Calculated properties

Experimentally, C14H14N4O6 (P-1) has a = 3.671, b = 7.603, c = 12.478 Å (single crystal, 100 K, single-crystal X-ray diffraction, on the paper's own axes). At the HSE06+D3 level, C₁₄H₁₄N₄O₆ (space group #2) ([010] axis strained uniaxially by -2.4%) shows a lattice constant a of 3.823 angstrom, a cell parameter along the b axis of 7.248 angstrom, a length of lattice vector c of 12.41 angstrom, a mass per unit volume of 1.634 g/cm^3, an average nearest-neighbour interatomic distance of 1.134 angstrom and a shortest O–neighbor distance in the first coordination shell of 1.240 angstrom. According to r2SCAN-L, L12 FePd₃ (space group #221) (under 7.5 GPa pressure) (remark: doubtful) has an average vF of 2.993 10⁵ m/s. According to PET-OMat-S (machine-learned potential), B4N2PAs (space group Cm) has a formation energy of -0.13 eV per atom. According to MEAM (force field), Co2 Fe2 Mn3 (space group #8) has a mean atomic volume of 11.8 Å³/atom. At the DFT-HSE06 level, B2 Co3 V1 (space group #191) shows a DOS near EF (about ±0.2 eV) of 0.406 states/eV per atom. At the DFT-HSE06 level, Bi1 I6 In1 Na2 (space group #146) (+1% (0001) biaxial strain) (remark: doubtful: the k-points may have missed a band edge, or a crossing of bands) shows an average electron effective mass of 0.82 m_0. Experimentally, unstrained Mo3Si (Pm-3n) has a volume of 14.61 Å³/atom (diffraction). At the DFT-PBEsol level, A15 Mo₃Si ([001] axis strained uniaxially by -1.5%) shows a mean atomic volume of 14.3 Å³/atom. At the DFT-HSE06 level, Al2 As5 In4 N1 (space group #156) (-3% (0001) biaxial strain) shows a calculated band-gap energy of 0.00 eV. At the DFT-PBEsol level, A15 W ([110] axis strained uniaxially by -1%) shows an E(ε) − E(0) of 1.770 meV atom⁻¹ and a uniaxial tensile stress (negative in compression) of -3.425 GPa. According to MACE-MPA-0 (machine-learned potential), Pd2 Pt3 Rh1 (space group #123) has a lowest Γ-point phonon frequency excluding acoustic modes (imaginary reported as negative) of 58.75 1/cm. According to DFT-r2SCAN, Cr3Te2Se2 (space group C2/m) (spins alternating (010) planes) has a mass per unit volume of 6.033 g/cm^3 and an average nearest-neighbour interatomic distance of 2.606 angstrom. According to DFT-r2SCAN, ordered MgS₀.₂₅Se₀.₅Te₀.₂₅ (space group #21) ([001] axis strained uniaxially by +1.6%) has an average electron effective mass of 0.23 m_0. According to MACE-MPA-0 (machine-learned potential), Co1 Mn1 Ni3 Pt4 (space group #44) has a mean atomic volume of 13.6 Å³/atom. At the DFT (LDA) level, Cd2 Pb3 S6 Sn1 (space group #156) (remark: doubtful: it includes the strain energy of another functional's geometry) shows a formation energy of -0.72 eV per atom. According to DFT (LDA), Hf2ZrNiSi4 (space group Pmm2) (remark: doubtful: it includes the strain energy of another functional's geometry) has a formation energy of -0.56 eV per atom. According to DFT-r2SCAN, MgCdTe2 (space group P4/mmm) has a C13 of 33.64 GPa, a C33 of 89.68 GPa, a C44 of 26.88 GPa, a Poisson's ratio (Voigt–Reuss–Hill average) of 0.276, a speed of sound (longitudinal, polycrystalline) of 3.858 km s⁻¹ and an aggregate shear-wave velocity VS of 2.144 km s⁻¹. At the DFT-r2SCAN level, Cu1 V1 (space group #123) shows a mean atomic volume of 12.3 Å³/atom. At the GW (G0W0@PBE) level, BaZr4O9 (space group Pmmn) (on the lattice of BaTi4O9) shows a calculated direct band gap of 4.692 eV. According to r2SCAN+D3(BJ), CrS2 (space group Fmm2) has a calculated band-gap energy of 0.63 eV. At the MACE-MPA-0 (machine-learned potential) level, Bi2 O6 Ru1 Sc1 (space group #123) (remark: without LO-TO splitting) shows a top zone-centre optical mode of 727 1/cm. At the DFT-r2SCAN level, Al1 Ga1 Mg1 S3 Se1 (space group #8) (remark: doubtful) shows a hole conductivity effective mass (directional harmonic mean) of 1.593 m_0. At the MACE-MPA-0 (machine-learned potential) level, SrLa4Mg (space group P4/mmm) shows a lowest Γ-point phonon frequency excluding acoustic modes (imaginary reported as negative) of 40.04 1/cm. According to DFT-r2SCAN, Cu2In3Bi (space group Fmm2) has a formation energy of 0.06 eV per atom. At the DFT-PBEsol level, Ir1 Mg1 O6 Zn2 (space group #146) (under 5 GPa pressure) shows a DOS near EF (about ±0.2 eV) of 0.602 states/eV per atom.